We ran DFT (PBE) on Sc3AlN [Pm-3m] (remark: doubtful: it includes the strain energy of another functional's geometry) and found that its formation enthalpy is -1.1 eV per atom.
When TiVO4 [Pc] is calculated with DFT (PBE), the total magnetic moment per atom is 0.2 Bohr magnetons per atom.
We ran DFT (PBEsol) on Li2InPb [Fm-3m] and found that its mean density of states in a window of roughly ±0.2 eV centred on EF is 0.335 states/eV per atom, its arithmetic mean of the Voigt and Reuss shear moduli is 17.06 GPa, its E_VRH is 44.30 GPa, its elastic stiffness constant C11 is 47.60 GPa, its elastic stiffness constant C12 is 31.19 GPa and its elastic stiffness constant C44 is 27.71 GPa.
We ran DFT (PBE) on Ga [Cmce] ((100)-plane biaxial strain: +3.6%, cell clamped out of plane) and found that its mean NN distance is 2.621 Å, its minimum first-shell distance around Ga is 2.621 Å and its longest Ga–neighbour distance in the first coordination sphere is 2.854 Å.
We ran DFT (PBE) on CrB-type ZrCu (remark: doubtful) and found that its mean Fermi velocity ⟨vF⟩ is 2.431 10⁵ m/s.
Measurements on unstrained CuAl (C2/m) find a volume of 14.03 Å³/atom (diffraction). We ran DFT (r2SCAN) on CuAl [Pmmn] (+3.6% (010) biaxial strain) and found that its average volume per atom is 13 A^3/atom.
We ran DFT (PBEsol) on Zr2Pb3O7 [I4/mmm] and found that its CBM effective mass is 0.40 mₑ.
When Mo3P [I-42m] ((001)-plane biaxial strain: +1%, cell clamped out of plane) is calculated with PET-OMAD-S (machine-learned potential), the energy relative to the unstrained structure is 4.918 meV atom⁻¹ and the mean biaxial stress (tension positive) is 5.394 GPa.